D0c Pt$_{3}$Al / MS1 / D(E) averaged from about 0.4 eV below to about 0.4 eV above E$_{F}$: 0.476 states/eV per atom
chalcopyrite copper aluminum diselenide, nickel atom occupying a copper lattice site, doped with 25% nickel / r2SCAN / total magnetic moment per cell: 1 μ_B / maximum spin magnetic moment on a single atom: 0.876 μ_B
Cd$_{2}$Hg$_{3}$ZnS$_{6}$ (P3m1), arsenic atom occupying a sulfur lattice site (site 5 of 6), substitution level 1/24 / r2SCAN (remark: doubtful: the moment doesn't fit the electron count, so bands are partly filled on this k-mesh) / total magnetic moment per cell: 0.778 μ_B / maximum spin magnetic moment on a single atom: 0.245 μ_B
TiCrIrZn(110) (F-43m), thickness t = 4.3 Å / vdW-DF-cx+SOC (remark: doubtful: it includes the strain energy of another functional's geometry) / γ$_{surf}$: 2.38 J m-2
TiNbNi$_{2}$Si$_{4}$ (P4mm), germanium atom occupying a silicon lattice site (site 2 of 3), substitution level 1/16 / HSE06 / D(E) averaged from about 0.4 eV below to about 0.4 eV above E$_{F}$: 0.490 states/eV per atom
In2Al3Sb5 (I-4m2), (100) surface, 8.9 Å film / MGGAC / conduction band minimum below the vacuum level: 4.08 eV
Mg$_{4}$AgCu(100) (I422), thickness t = 16.2 Å / PBEsol / γ$_{surf}$: 1.07 J m-2
Ta2O5 (Cmmm), Mo substituting for Ta, 25% Mo / DD-RSH-CAM / theoretical HOMO-LUMO gap: 2.321 eV / total magnetic moment per cell: 1 μ_B / maximum spin magnetic moment on a single atom: 0.623 μ_B
LaNi$_{6}$Ge$_{4}$ (P-6m2), neutral germanium vacancy (10-fold site), 33-atom cell, μ$_{i}$ = μ$_{i}$(pure element) / HSE06 (remark: doubtful: it includes the strain energy of another functional's geometry) / defect formation energy: 2.06 eV
Hf$_{3}$Zr$_{3}$CN$_{5}$ (P3m1) / r2SCAN / cell length a: 3.238 angstrom / unit-cell parameter c: 15.88 angstrom
LaOH(110) (F-43m), thickness t = 6.0 Å / PBEsol / conduction band minimum below the vacuum level: 1.25 eV
ordered Mg$_{0.25}$Zn$_{0.75}$S(010) (Cm), thickness t = 5.8 Å / HSE06 / theoretical bandgap energy: 3.94 eV; vs experiment: Mg0.25Zn0.75S (alloy, P63mc): band gap = 3.95 eV (film, 300 K, optical transmission)
Ca$_{4}$MgTe$_{5}$ (R-3m) / PBEsol / average volume per atom: 30.0 Å³/atom
silver, substitutional iridium, substitution level 1/27 / r2SCAN / cell length a: 4.091 angstrom / avg. dopant–NN distance (12 neighbors): 2.868 angstrom / change in average atomic volume: -0.881 %
TaNb$_{2}$W$_{5}$ (I4/mmm), neutral niobium vacancy, 32-atom cell, μ$_{i}$ = μ$_{i}$(pure element) / HSE06 (remark: doubtful: it includes the strain energy of another functional's geometry) / defect formation energy: 5.74 eV
MnFe$_{3}$PtPd, (110) surface slab, approximately 8 Å thick, indexed in the ordered unit cell, with Ni on the outermost Mn sites / PBEsol / work function: 5.04 eV
ordered Sn$_{0.2}$Ge$_{0.8}$Te(010) (Cm), thickness t = 4.2 Å / rVV10 / conduction band minimum below the vacuum level: 4.11 eV
TiNb$_{4}$TaC$_{6}$ (P1) / PBEsol+DMFT / maximum long-time d-shell magnetic moment in the paramagnetic phase: 0.089 μ_B / maximum equal-time d-shell moment: 1.656 μ_B
rutile titanium dioxide(110), thickness t = 13.0 Å / r2SCAN / γ$_{surf}$: 0.65 J m-2; vs experiment: TiO2 (rutile, P42/mnm): mean surface energy = 2.2 J/m² (anhydrous surface)
Pd$_{2}$NiAu$_{3}$Sn$_{6}$ (C2/m) / OFR2 (remark: doubtful: it includes the strain energy of another functional's geometry) / ΔH$_{f}$: -0.31 eV per atom
SrGaBi (Pnma) / PBEsol+D3(BJ) / D(E) averaged from about 0.4 eV below to about 0.4 eV above E$_{F}$: 0.212 states/eV per atom
Cd$_{3}$S$_{2}$Se(10-10) (P6$_{3}$mc), thickness t = 3.6 Å / LDA / ionization potential (IP): 5.90 eV
NaIrS2 (P-3m1), (10-10) surface, 15.7 Å film / vdW-DF3-opt2 / conduction band minimum below the vacuum level: 4.45 eV
BaSnNb2O8 (C2/m) / r2SCAN / theoretical smallest direct gap: 4.931 eV